vdW-DF2 run on MgPt4Ni2Pd2 (Imm2) finished: net moment = 0.23 μB per atom
LDA run on hexagonal NiCu (P63/mmc), (10-10) slab, 4.3 Å slab finished: net moment = 0.18 μB per atom
r²SCAN run on tetragonal IrRhCo2Al4 (P4/mmm) (remark: doubtful) finished: net moment = 0.06 μB per atom
r²SCAN run on CoNi3Cu2 (Pmn21), (100) surface, 3.7 Å film finished: net moment = 0.70 μB per atom
LDA run on tetragonal PuOs2Si2 (I4/mmm), (100) slab, 8.2 Å slab finished: net moment = 1.00 μB per atom
PBEsol run on tetragonal GdTe2 (P4/nmm) finished: net moment = 2.31 μB per atom
HSE06 run on NiBi2O6 (P42/mnm), (001) surface, 14.7 Å film finished: net moment = 0.07 μB per atom
r²SCAN+rVV10 run on CoNi2Cu2Al5 (P4mm) finished: net moment = 0.08 μB per atom
r²SCAN run on YMnVSi2 (I-4m2), (100) surface, 7.6 Å film (remark: doubtful) finished: net moment = 0.78 μB per atom
PBEsol run on IrCo2Ni2Al5 (P4mm), (110) surface, 6.1 Å film finished: net moment = 0.03 μB per atom
PBEsol run on Mn4Fe3RuNi4Ga4 (P-43m) finished: net moment = 1.01 μB per atom
HSE06 run on TbAgTe2 (P-421m) (remark: not the ground state) finished: net moment = 1.50 μB per atom
HISS run on hexagonal Fe6InGaB (P-6) finished: net moment = 1.77 μB per atom
PBEsol run on orthorhombic LaCrSe3 (Pnma), (010) slab, 5.9 Å slab finished: net moment = 0.60 μB per atom
PBEsol run on Mn2GeO4, slab cut parallel to the (010) plane, thickness of about 14 Å, with substitution of the outermost Mn by Co finished: net moment = 1.19 μB per atom
HSE06 run on MoCo3 (Pmmn) finished: net moment = 1.12 μB per atom
HISS run on Sc5MnCu4 (P4/mmm), (110) surface, 9.0 Å film finished: net moment = 0.24 μB per atom
PBEsol+U run on NiWO4 (P21/c) finished: net moment = 0.33 μB per atom
PBEsol run on cubic Mn2FeSn (F-43m) (remark: doubtful) finished: net moment = 0.50 μB per atom [lab value: Mn2FeSn (alloy, P63/mmc): saturation moment per atom 1.045 μB (5 K, neutron powder diffraction)]
HSE06 run on Co5Ni2, (001) film, about 11 Å thick ({210} on the underlying cubic axes) (remark: doubtful: the run may have ended in a false, metastable or unconverged electronic or spin state) finished: net moment = 1.65 μB per atom
PBEsol run on orthorhombic CrPd5Au6 (Immm), (001) slab, 11.9 Å slab (remark: not the ground state) finished: net moment = 0.32 μB per atom
r²SCAN run on MnFe2Pt2Ni (P4/mmm), (110) surface, 3.8 Å film (remark: not the ground state) finished: net moment = 2.01 μB per atom
PBEsol run on trigonal BaIrGeO6 (P312), (11-20) slab, 7.7 Å slab (remark: not the ground state) finished: net moment = 0.16 μB per atom
PBEsol run on tetragonal Ni7Al (I4/mmm), (100) slab, 3.5 Å slab finished: net moment = 0.46 μB per atom
HSE06 run on hexagonal MnFeAs (P-62m), (10-10) slab, 21.4 Å slab finished: net moment = 2.04 μB per atom
HSE06 run on FeIr2Rh (Pmm2) (remark: not the ground state) finished: net moment = 0.93 μB per atom
HSE06 run on tetragonal MnPd4Ni4 (I4/mmm) finished: net moment = 0.95 μB per atom
r²SCAN run on monoclinic BaAgNiF6 (C2) finished: net moment = 0.11 μB per atom
PBEsol run on orthorhombic USi (Pnma) finished: net moment = 0.62 μB per atom
LDA run on orthorhombic CoTeBr (Pmmn), two-dimensional crystal, 1 monolayer finished: net moment = 0.00 μB per atom
PBEsol run on Sm2O2S (P-3m1), (10-11) surface, 8.9 Å film finished: net moment = 2.00 μB per atom
r²SCAN run on CoCu4 (R-3m), (0001) surface, 10.3 Å film finished: net moment = 0.35 μB per atom